First-principles data

Crystal & Symmetry & Case & Functional & Remark & Result & lab value \\
\hline
AgCuAl & P3m1 & - & EAM (force field) & - & volume 15.4 Å³ per atom & - \\
In2PSb & R3m & - & PBEsol & - & bulk modulus 51 GPa & - \\
wurtzite BP & P63mc & - & PBEsol+D3(BJ) & - & volume 11.3 Å³ per atom & BP (F-43m): volume 11.77 Å³/atom (diffraction) \\
AlBP2 & P-4m2 & at 5 GPa & PBEsol & - & lowest optical phonon at the zone centre (negative if imaginary) 166.1 cm⁻¹; mean lattice thermal conductivity at 300 K 98.48 W/(m K); lattice thermal conductivity across the c axis at 300 K 108.0 W/(m K); lattice thermal conductivity along the c axis at 300 K 79.38 W/(m K); mean lattice thermal conductivity at 300 K with a single isotope of each element 99.86 W/(m K) & - \\
NiCu2Al & F-43m & - & AM05 & - & density of states within about 0.2 eV of the Fermi level 0.397 states/eV per atom; mean Fermi velocity 8.171 10⁵ m/s & - \\
hexagonal ordered Si$_{0.5}$Ge$_{0.5}$ & P-6m2 & - & Tersoff (force field) & - & volume 21.3 Å³ per atom & - \\
tetragonal LiBSnO$_4$ & I-4 & - & PBEsol & without LO-TO splitting & highest zone-center phonon 920 cm⁻¹ & - \\
Cu3Au-type VIr$_3$ & - & - & PBEsol & - & elastic constant C44 288.6 GPa; Poisson's ratio (Hill average) 0.224; longitudinal speed of sound in a polycrystal 5.945 km/s; transverse speed of sound in a polycrystal 3.545 km/s; elastic Debye temperature 488.7 K & - \\